First-principles data

## Al2Ca3P4 (#15)
r²SCAN+U ΔSCF, scaled to measurement results
estimated position of the lowest-energy 4f–5d absorption of trivalent cerium: 1.82 eV

## B1 CaS
r²SCAN+U ΔSCF, scaled to measurement results
estimated position of the lowest-energy 4f–5d absorption of trivalent cerium: 2.60 eV

## Ca3Al2O6 (R-3)
r²SCAN+U ΔSCF, scaled to measurement results
remark: in a strongly distorted host
estimated position of the lowest-energy 4f–5d absorption of trivalent cerium: 2.96 eV

## SnSrLi2S4 (#121)
r²SCAN+U ΔSCF, scaled to measurement results
estimated position of the lowest-energy 4f–5d absorption of trivalent cerium: 3.31 eV

## LiY(CO3)2 (I-42d)
PBEsol ΔSCF, scaled to measurement results
estimated position of the lowest-energy 4f–5d absorption of trivalent cerium: 4.13 eV

## Gd2SCl4 (C2/c)
PBEsol ΔSCF, scaled to measurement results
estimated position of the lowest-energy 4f–5d absorption of trivalent cerium: 3.52 eV

## Ba2MgB2O6 (#166)
r²SCAN+U ΔSCF, scaled to measurement results
estimated position of the lowest-energy 4f–5d absorption of trivalent cerium: 4.14 eV

## La2Zr2O7 (Fd-3m)
PBEsol ΔSCF, scaled to measurement results
estimated position of the lowest-energy 4f–5d absorption of trivalent cerium: 3.50 eV

## SrSeO3 (#62)
PBEsol ΔSCF, scaled to measurement results
estimated position of the lowest-energy 4f–5d absorption of trivalent cerium: 3.86 eV

## Ga2Sr3O6 (#167), site: Sr2
r²SCAN+U ΔSCF, scaled to measurement results
estimated position of the lowest-energy 4f–5d absorption of trivalent cerium: 3.35 eV

## GaBa2HP4O14 (#2)
r²SCAN+U ΔSCF, scaled to measurement results
estimated position of the lowest-energy 4f–5d absorption of trivalent cerium: 4.38 eV

## bixbyite Gd2O3
r²SCAN+U ΔSCF, scaled to measurement results
estimated position of the lowest-energy 4f–5d absorption of trivalent cerium: 2.41 eV

## SrB2S4 (#148)
PBEsol ΔSCF, scaled to measurement results
estimated position of the lowest-energy 4f–5d absorption of trivalent cerium: 3.13 eV

## yavapaiite-type BaGeP2O8
r²SCAN+U ΔSCF, scaled to measurement results
estimated position of the lowest-energy 4f–5d absorption of trivalent cerium: 4.09 eV

## Sr3GeO5 (#108)
PBEsol ΔSCF, scaled to measurement results
estimated position of the lowest-energy 4f–5d absorption of trivalent cerium: 2.85 eV

## Gd3(BO3)2(OH)3 (Cc)
r²SCAN+U ΔSCF, scaled to measurement results
estimated position of the lowest-energy 4f–5d absorption of trivalent cerium: 4.03 eV

## kilchoanite (Ca3Si2O7)
r²SCAN+U ΔSCF, scaled to measurement results
estimated position of the lowest-energy 4f–5d absorption of trivalent cerium: 3.39 eV

## Zr2Sr3O7 (#139)
PBEsol ΔSCF, scaled to measurement results
estimated position of the lowest-energy 4f–5d absorption of trivalent cerium: 3.38 eV

## Sr2PoTe (#129)
r²SCAN+U ΔSCF, scaled to measurement results
estimated position of the lowest-energy 4f–5d absorption of trivalent cerium: 2.70 eV

## Ba(BrO3)2 (Fdd2)
PBEsol ΔSCF, scaled to measurement results
estimated position of the lowest-energy 4f–5d absorption of trivalent cerium: 3.82 eV

## Ba2Zn2(PO4)2(SeO3) (P21/c)
r²SCAN+U ΔSCF, scaled to measurement results
estimated position of the lowest-energy 4f–5d absorption of trivalent cerium: 4.28 eV

## GaGdF6 (#148)
r²SCAN+U ΔSCF, scaled to measurement results
estimated position of the lowest-energy 4f–5d absorption of trivalent cerium: 4.48 eV

## Sc2CaO4 (#62)
r²SCAN+U ΔSCF, scaled to measurement results
estimated position of the lowest-energy 4f–5d absorption of trivalent cerium: 2.66 eV

## KGdS2 (R-3m)
PBEsol ΔSCF, scaled to measurement results
estimated position of the lowest-energy 4f–5d absorption of trivalent cerium: 2.66 eV

## Sr4PI5 (#12)
r²SCAN+U ΔSCF, scaled to measurement results
estimated position of the lowest-energy 4f–5d absorption of trivalent cerium: 2.60 eV

## ZnCa4O5 (#79)
PBEsol ΔSCF, scaled to measurement results
estimated position of the lowest-energy 4f–5d absorption of trivalent cerium: 2.58 eV

## AlSrF5 (#14)
r²SCAN+U ΔSCF, scaled to measurement results
estimated position of the lowest-energy 4f–5d absorption of trivalent cerium: 4.67 eV

## Ga3MgLaO7 (#35)
r²SCAN+U ΔSCF, scaled to measurement results
estimated position of the lowest-energy 4f–5d absorption of trivalent cerium: 3.35 eV

## LaCs3I6 (#84)
r²SCAN+U ΔSCF, scaled to measurement results
estimated position of the lowest-energy 4f–5d absorption of trivalent cerium: 3.17 eV

## BiCaO2Cl (#11)
PBEsol ΔSCF, scaled to measurement results
estimated position of the lowest-energy 4f–5d absorption of trivalent cerium: 3.49 eV

## Ca10Si3O12(SO4)3F2 (P-6)
r²SCAN+U ΔSCF, scaled to measurement results
estimated position of the lowest-energy 4f–5d absorption of trivalent cerium: 3.90 eV

## Gd2GeB2O8 (#14)
r²SCAN+U ΔSCF, scaled to measurement results
estimated position of the lowest-energy 4f–5d absorption of trivalent cerium: 3.55 eV